DFT results

Crystal & Space group & Case & Theory & Remark & Result & measured \\
\hline
calcite-type CrBO₃ & - & - & DFT (r2SCAN) & - & net magnetization 0.6 Bohr magnetons per atom & - \\
MoZrP & No. 189 & (0001) in-plane biaxial strain of +1.6%, no out-of-plane cell relaxation & DFT (PBE) & - & computed electronic band gap 0.0 eV & - \\
MoNbS₄ & No. 187 & -1.5% [112̄0] uniaxial strain & rev-vdW-DF2 & - & volume 19 Å³ per atom & - \\
Sn₂Ni₃La & No. 191 & - & PET-OMat-S (machine-learned potential) & - & formation energy per atom -0.3 eV atom⁻¹ & - \\
SnSi2O6 & C222 & - & HSE06@PBE & - & computed electronic band gap 5.2 eV & - \\
FeSbS₂Te₂ & No. 187 & - & DFT (LDA) & - & net magnetization 0.2 Bohr magnetons per atom & - \\
Ni₂Pt₃Co₂Pd & No. 99 & - & DFT (r2SCAN) & - & DOS near EF (about ±0.2 eV) 0.944 states/eV per atom; spin polarization near the Fermi level -66.46 %; largest on-site spin moment 2.127 μ_B & - \\
Mn₃Zn₂O₈ & No. 12 & - & WC & - & net magnetization 0.7 Bohr magnetons per atom & - \\
CrMo₅Zr₂N₈ & No. 10 & - & DFT (r2SCAN) & - & DOS near EF (about ±0.4 eV) 0.448 states/eV per atom & - \\
Li7Ni9Sb8 & Fm-3m & - & DFT (PBE) & - & largest on-site spin moment 0.000 μ_B & - \\
CePd2Ga2 & P4/nmm & +1.5% biaxial strain in the (110) plane, other dimensions held & PET-OMat-S (machine-learned potential) & - & strain energy 5.071 meV atom⁻¹; mean in-plane normal stress in the tension-positive convention 2.679 GPa & - \\
CaCu5-type Ni₅La & No. 191 & - & DFT (PBE) & - & DOS near EF (about ±0.2 eV) 0.904 states/eV per atom; spin polarization near the Fermi level -37.34 %; largest on-site spin moment 0.334 μ_B & - \\
MoSTe & - & sheet, -1% uniaxial strain along a shortest lattice vector & HSE06@PBE & - & computed electronic band gap 1.6 eV & - \\
otavite (CdCO3) & R-3c & -0.75% biaxial strain in the (10-10) plane & DFT (PBEsol) & - & me* 0.59 mₑ & - \\
In₈CuAg₃ & No. 21 & - & PET-OMat-S (machine-learned potential) & doubtful: it relaxed to a cell whose proportions differ from the given one's by over 8% & compression modulus 50 GPa & - \\
w-BN & No. 186 & -2% [112̄0] uniaxial strain & non-SCC DFTB (tight binding) & - & strain energy 5.777 meV atom⁻¹; uniaxial stress σ (positive in tension) -14.96 GPa & - \\
MgZn3O4 & Pm & at 4 GPa & DFT (PBE) & - & a 5.211 Å; cell parameter along the b axis 3.267 Å; length of lattice vector c 5.630 Å; theoretical density 4.928 g/cm3; average nearest-neighbor distance 1.974 Å; minimum distance from O to its nearest neighbors 1.960 Å & - \\
stannite Cu2HgGeS4 & I-42m & -1% biaxial strain in the (001) plane & DFT (PBEsol) & doubtful: the gap is so narrow that the bands may be crossed or inverted & computed electronic band gap 0.1 eV & unstrained Cu2HgGeS4 (high-temperature orthorhombic, Pmn21): band gap 1.6 eV \\
rock-salt SnC & - & - & DFT (PBE) & - & compression modulus 121 GPa & - \\
B1 PbSe & - & - & DFT (PBEsol) & - & polycrystalline P-wave velocity 3.348 km s⁻¹; polycrystalline shear wave velocity 1.894 km s⁻¹; elastic Debye temperature θD 205.8 K & longitudinal speed of sound 3200 m/s (300 K, ultrasonic pulse-echo), transverse speed of sound 1750 m/s, or 1.75 km/s (300 K, ultrasonic pulse-echo), Debye temperature 144 K \\
BaSrNb2O6 & Fm-3m & on the lattice of BaSrTi2O6 & DFT (PBE) & - & computed electronic band gap 0.0 eV & - \\
NbTaS₈ & No. 89 & - & DFT (PBEsol) & - & formation energy per atom -0.7 eV atom⁻¹ & - \\
A-type La₂O₃ & - & - & DFT (PBE) & doubtful: it includes the strain energy of another functional's geometry & relative energy vs. the Ia3̄ polymorph 25.02 meV atom⁻¹ & - \\
CsRbSc2Se4 & C2/m & -1% uniaxial strain along [001] & DFT (PBE) & - & hole effective mass mh* harmonically averaged over directions 0.395 mₑ; strain energy 0.538 meV atom⁻¹; uniaxial stress σ (positive in tension) -0.561 GPa & - \\
CoO₂ & - & 2D form & DFT (PBEsol) & - & a 2.788 Å; average nearest-neighbor distance 1.861 Å; thickness between the outermost atoms 1.868 Å; minimum distance from O to its nearest neighbors 1.861 Å; maximum first-shell O–neighbour separation r_max 1.861 Å & - \\
Al₂PAs & No. 160 & - & DFT (PBEsol) & - & hole effective mass mh* harmonically averaged over directions 0.268 mₑ; Voigt–Reuss–Hill shear modulus 42.16 GPa; modulus of elasticity (Hill average) 106.7 GPa; C11 139.8 GPa; C12 47.83 GPa & - \\
SnFeCu₂Se₄ & No. 42 & (100) in-plane biaxial strain of -2.4% & MACE-MPA-0 (machine-learned potential) & - & volume 23 Å³ per atom & - \\
Mn2FeSb & F-43m & - & DFT (LDA) & - & compression modulus 226 GPa & - \\
NiRbAsO₄ & No. 148 & - & PBE+U & - & net magnetization 0.0 Bohr magnetons per atom & - \\
Cu₃PSb & No. 25 & - & DFT (PBE) & - & formation energy per atom 0.2 eV atom⁻¹ & - \\
Mn₂LaGe₂C & No. 123 & - & MACE-MPA-0 (machine-learned potential) & without LO-TO splitting & ω_max(Γ) 422 cm^-1 & - \\
GaIn₃P₄ & No. 38 & (001) in-plane biaxial strain of +1.5%, no out-of-plane cell relaxation & HSE06@PBE & - & computed electronic band gap 1.2 eV & In0.75Ga0.25P (P63mc): band gap 1.6 eV (nanostructure, 10 K, photoluminescence assigned to band-to-band emission) \\